Calculated properties

| compound | space group | system | observed | functional | calculated band gap Eg [eV] |
|---|---|---|---|---|---|
| Al2Sc2SiO8 | C2/m | - | - | DFT-r2SCAN | 4.4 |
| Pb2SSe | R-3m | (11-20) surface, 4.3 Å film | bulk PbS0.5Se0.5 (alloy, Fm-3m): band gap 0.33 eV (300 K) | DFT-PBEsol | 1.6 |
| Al3P2As | Imm2 | (010) face, 5.9 Å slab | - | PBE0@PBE | 1.4 |
| anatase HfO2 | I41/amd | (100) surface, 4.0 Å film | bulk HfO2 (monoclinic, P21/c): band gap 5.7 eV | HSE06@PBE | 5.9 |